How well do first-principles methods describe C18H10Cl2O2S2 (P21/c)?

### Volume
| source | value | notes |
|---|---|---|
| HSE06+D3 | 11.47 Å³/atom | calculated |
| HSE06+D3(BJ) | 11.15 Å³/atom | calculated |
| r2SCAN+D4 | 11.08 Å³/atom | calculated |
| r2SCAN+D3(BJ)-ATM | 11.13 Å³/atom | calculated |
| DFT-LDA | 10.01 Å³/atom | calculated |
| r2SCAN+D3(BJ) | 10.97 Å³/atom | calculated |
| rVV10 | 10.94 Å³/atom | calculated |
| experiment | 11.04 Å³/atom | 130 K, diffraction |